Simulation summary

compound, symmetry, system, theory, result, experimental value
ordered Ca₀.₅Sr₀.₅F₂, R-3m, -, DFT-PBEsol, volume 14.6 Å³/atom, -
HfIrGe₂Si₂, C2, at 5 GPa, DFT (LDA), density of states within about 0.2 eV of the Fermi level 0.478 states/eV per atom, -
WN (tungsten mononitride), P6₃/mmc, -, DFT-PBEsol, formation energy -0.40 eV/atom, WN (phase not stated): formation enthalpy -24 kJ/mol
Pd₂As, Cmc2₁, +1.5% biaxial strain in the (001) plane, DFT-r2SCAN, volume 16.0 Å³/atom, unstrained Pd2As (Cmc21): volume 14.98 Å³/atom (diffraction)
ordered In₀.₅Al₀.₅P, P-4m2, "+1% uniaxial strain along [001], other dimensions held", PBE0@PBE, calculated band gap 2.89 eV, "In0.5Al0.5P (alloy, F-43m): smallest direct gap 2.61 eV (film, 6e+17 carriers per cm³, p-type cladding layer in laser structure, photoreflectance)"
ordered Mg₀.₅Zn₀.₅O, R3m, -, DFT-PBE, electron effective mass 0.23 m_e, -
ScAlO₃ (scandium aluminate), I4/mcm, -, DFT-PBE, formation energy -3.06 eV/atom, -
PbSi₃CGe₃, Pmm2, on the lattice of SnSi3CGe3, DFT-PBEsol, mean distance to the nearest neighbour 2.208 Å; mean distance from the Pb site to its 4 nearest neighbours 2.666 Å, -
TiCoBi, F-43m, -, DFT-PBEsol, calculated smallest direct gap 1.626 eV, -
CdS, P63mc, -, HSE06@PBE, calculated band gap 2.06 eV, "CdS (sphalerite, F-43m): band gap 2.42 eV (298 K)"
Nb₄CN₃, Pmm2, at 6 GPa, DFT-PBE, longest distance from Nb to its first shell of neighbours 2.247 Å; change in volume -1.907 %, -
W₄CoAl₇, Imm2, on the lattice of Ti4CoAl7, DFT-PBE, mean distance to the nearest neighbour 2.687 Å; mean distance from the W site to its 12 nearest neighbours 2.795 Å, -